compound & symmetry & system & experiment & method & remark & result \\
\hline
VOCl & - & two-dimensional crystal, isotropic in-plane strain of -2.4% & - & PBEsol & - & magnetic moment 0.7 Bohr magnetons per atom \\
Sn5Si2C3 & Cm & - & - & PET-MAD-S 1.6 (machine-learned potential) & doubtful: it relaxed to a cell whose proportions differ from the given one's by over 8% & formation energy per atom 0.8 eV per atom \\
Y$_3$Sc$_4$N$_7$ & C2/m & - & - & PET-OMat-S+D3(BJ) (machine-learned potential) & - & formation energy per atom -2.0 eV per atom \\
NbS2 & - & sheet & - & PBE & - & electron work function 5.3 eV \\
CrBO3 & R-3c & - & - & r²SCAN & - & theoretical bandgap energy 2.4 eV \\
SiSSe & P3m1 & on the lattice of GeSSe & - & PBE+D3(BJ) & - & second-order elastic constant C$_{33}$ 24.46 GPa; second-order elastic constant C$_{44}$ 13.29 GPa \\
Fe$_6$PtPd & P4/mmm & - & - & PET-OMat-S (machine-learned potential) & - & lowest zone-center optical phonon frequency (negative if imaginary) 88.16 cm-1 \\
LaAgSb$_2$ & P4/nmm & - & Debye temperature = 260 K (layered tetragonal Sb-square-net structure, single crystal, calorimetric, relaxation calorimetry) & PET-OMat-S (machine-learned potential) & - & second-order elastic constant C$_{44}$ 32.85 GPa; ν$_H$ 0.266; polycrystalline longitudinal elastic wave velocity v$_l$ 3.655 km s⁻¹; speed of sound (shear waves, polycrystal) 2.064 km s⁻¹; Debye temperature Θ$_D$ from the average sound velocity 228.3 K \\
Mg$_3$Cu$_2$O$_4$Cl$_2$ & I4/mmm & pressure: 6 GPa & - & PBEsol & - & cell volume per atom 12 Å³/atom \\
FeNiBP & Pm & pressure: 6 GPa & - & PBEsol & - & cell volume per atom 9 Å³/atom \\
MgCdSe$_2$ & R3m & - & - & PBEsol & without LO-TO splitting & highest-frequency Γ mode without LO–TO splitting 278 cm-1 \\
Mg$_2$NiNb$_2$O$_8$ & C2/c & - & - & PBE+U & - & formation energy per atom -2.8 eV per atom \\
FeNi$_2$ & I4/mmm & - & - & PBEsol & - & intraband plasma energy for polarisation parallel to the c axis 5.375 eV; direction-averaged ρλ 6.765 10⁻¹⁶ Ω m²; ρ$_{0λ}$ within the basal plane 5.680 10⁻¹⁶ Ω m²; out-of-plane (c-axis) ρλ product 10.95 10⁻¹⁶ Ω m² \\
B1 PbS & - & ε_[111] = +1.2%, uniaxial & - & PBE & - & strain energy 0.624 meV per atom; uniaxial stress (+ tensile, − compressive) 0.654 GPa \\
TiTaRuCu & P4mm & - & - & PBE & without LO-TO splitting & highest-frequency Γ mode without LO–TO splitting 264 cm-1 \\
Pb$_2$ZrHfO$_6$ & P4/mmm & - & - & optB86b-vdW & doubtful: it includes the strain energy of another functional's geometry & formation energy per atom -2.7 eV per atom \\
Sb$_2$S$_3$ & - & two-dimensional crystal, isotropic in-plane strain of -0.5% & - & PBEsol & - & nearest-neighbor distance averaged over all atoms 2.691 Å; z$_{max}$ − z$_{min}$ of the atomic positions 6.499 Å; minimum first-shell distance around Sb 2.649 Å; distance from antimony to the furthest atom in its first coordination sphere 2.859 Å \\
Fe$_2$CoNi$_9$ & Cmmm & - & - & MACE-MPA-0 (machine-learned potential) & - & VRH shear modulus G 105.0 GPa; VRH-averaged elastic modulus E 270.7 GPa; ν$_H$ 0.289; polycrystalline longitudinal elastic wave velocity v$_l$ 6.375 km s⁻¹; speed of sound (shear waves, polycrystal) 3.471 km s⁻¹; Debye temperature Θ$_D$ from the average sound velocity 516.8 K \\
Na$_5$NiSO$_2$ & P4/mmm & +2% biaxial strain parallel to (100) & - & PBEsol & - & average DOS within approximately ±0.2 eV of the Fermi level 0.612 states/eV per atom; spin polarisation near the Fermi level -100 %; max. atomic spin moment m$_s$ 0.786 μB; strain energy 4.283 meV per atom; ⟨σ$_∥$⟩ (tension positive) 1.857 GPa \\
CaLaCu4Ge4 & C2/m & - & - & r²SCAN & doubtful: it includes the strain energy of another functional's geometry & formation energy per atom -0.5 eV per atom \\
TlGaSeTe & Fmmm & - & - & PBE0@PBE & - & theoretical bandgap energy 1.3 eV \\
ZrSi2 & Cmcm & +1% biaxial strain in the (001) plane & unstrained ZrSi2 (Cmcm): band gap = 0 eV (metallic, no gap) & r²SCAN & - & theoretical bandgap energy 0.0 eV \\
rhombohedral BiFeO$_3$ & R3c & ε_[0001] = -1%, uniaxial & BiFeO3 (perovskite): saturation moment per atom = 0.01 μB (in a saturating field, 5 K, weak ferromagnetism of canted antiferromagnet, epitaxial film, SQUID magnetometry) & PBEsol & - & magnetic moment 0.0 Bohr magnetons per atom \\
BaMgAsCl & P4/nmm & - & - & RPBE & - & formation energy per atom -1.4 eV per atom \\
RuCoPtCu & P4mm & - & - & WC & - & average DOS within approximately ±0.2 eV of the Fermi level 0.904 states/eV per atom; mean carrier speed at the Fermi energy 3.164 10⁵ m/s; spin polarisation near the Fermi level -18.72 %; max. atomic spin moment m$_s$ 0.695 μB \\
Sc$_2$InAl$_2$N$_5$ & R$\bar{3}$m & ε_[0001] = +1%, uniaxial & - & PBEsol & - & lowest zone-center optical phonon frequency (negative if imaginary) 107.9 cm-1 \\
NaInBr$_4$ & P3m1 & ε_[11$\bar{2}$0] = -0.5%, uniaxial & - & LDA (VWN) & doubtful: the gap is so narrow that the bands may be crossed or inverted & theoretical lowest direct band-gap energy E$_{dir}$ 0.053 eV \\
rocksalt AgBr & Fm$\bar{3}$m & initial structure: P21/m & volume = 24.04 Å³/atom (diffraction) & vdW-DF-C09 & - & cell volume per atom 23 Å³/atom \\
CoCuC$_2$ & Amm2 & - & - & PBE & - & mean carrier speed at the Fermi energy 2.288 10⁵ m/s; max. atomic spin moment m$_s$ 0.873 μB \\
MnFe$_3$Ni$_4$ & P2/m & ε$_{biax}$ = +1.5% in the (001) plane, all other strains zero & - & PBEsol & - & magnetic moment 1.5 Bohr magnetons per atom \\
SnCuO$_2$ & Cm & - & - & LDA & - & formation energy per atom -0.9 eV per atom \\
Ruddlesden-Popper Sr$_2$SnO$_4$ & I4/mmm & -0.5% biaxial strain parallel to (001) & - & PBEsol+D3 & - & directionally averaged hole effective mass (harmonic mean) 1.311 m0 \\